Simulation summary

cubic ZrRhBi [F4̄3m], -1% (001) biaxial strain by RS-DDH => computed band-gap energy 1.22 eV
rhombohedral Ti₂N [R3̄m], in the unit cell of Hf₂N by LDA => computed band-gap energy 0.00 eV
tetragonal Zn₂AgInTe₄ [I4̄2m] by HSE => computed band-gap energy 1.45 eV
rhombohedral Na₂MoBr₆ [R3̄], uniaxially strained by -4.5% along [112̄0], zero transverse strain by SOGGA => computed band-gap energy 0.00 eV
hexagonal Ti₄C₂PSe [P6̄m2] by GGA-PBEsol => computed band-gap energy 0.00 eV
TiMnIrSn [F-43m] by optB88-vdW => computed band-gap energy 0.24 eV
rhombohedral MoGeO₂ [R3̄m], uniaxially strained by -3% along [112̄0], zero transverse strain by HSE => computed band-gap energy 0.00 eV
YCu4Ga2 [I4/mmm], on the lattice of YCu4Al2 by TM => computed band-gap energy 0.00 eV
monoclinic ordered Ga₀.₂₅Al₀.₇₅N [C2/m], 8 GPa by LDA => computed band-gap energy 3.25 eV; vs experiment: Ga0.25Al0.75N (alloy, wurtzite, P63mc): band gap = 5.25 eV (film, 300 K, deep-UV photoluminescence)
tetragonal Zn₄CuGaAs [P4/mmm] by HISS+SOC => computed band-gap energy 0.00 eV
stannite Zn₂CuInS₄ by r²SCAN-L => computed band-gap energy 0.98 eV
Zr2Se [P63/mmc], +1.5% biaxial strain in the (11-20) plane, other dimensions held by HSE => computed band-gap energy 0.00 eV
orthorhombic ordered Mg₀.₂₅Cd₀.₇₅Se₀.₂₅Te₀.₇₅ [Pmm2], -1% axial strain in the [010] direction by optPBE-vdW => computed band-gap energy 0.70 eV
tetragonal Li₂HgBr₄ [I4̄2m] by HSE => computed band-gap energy 3.48 eV
monoclinic MgH₄O₂BrCl [Cm] by HSE => computed band-gap energy 5.63 eV
orthorhombic Ga₄PAs₂Bi [Amm2] by r²SCAN => computed band-gap energy 0.00 eV
trigonal B₃PAsSb [P3m1], -1.6% axial strain in the [0001] direction by HSE => computed band-gap energy 1.16 eV
orthorhombic Ba₂TlAlO₅ [Imma] by SCAN0 => computed band-gap energy 1.40 eV
monoclinic Pb₃Zn₂Se₅ [C2/m], in the unit cell of Pb₃Zn₂S₅ by HSE => computed band-gap energy 0.62 eV
tetragonal BeCd₃S₄ [I4̄2m] by evGW0@PBEsol => computed band-gap energy 2.75 eV
tetragonal Nb₂FePtSn₂ [I4̄2d], +3% (100) biaxial strain by r²SCANh => computed band-gap energy 1.14 eV
hexagonal MoVP [P6̄2m], in the unit cell of NbVP by HISS => computed band-gap energy 0.00 eV
1T-ZrSe₂ by HISS+SOC => computed band-gap energy 1.10 eV; vs experiment: band gap = 1.18 eV
hexagonal Y₃RhGa₃Si₂ [P6̄2m] by WC => computed band-gap energy 0.00 eV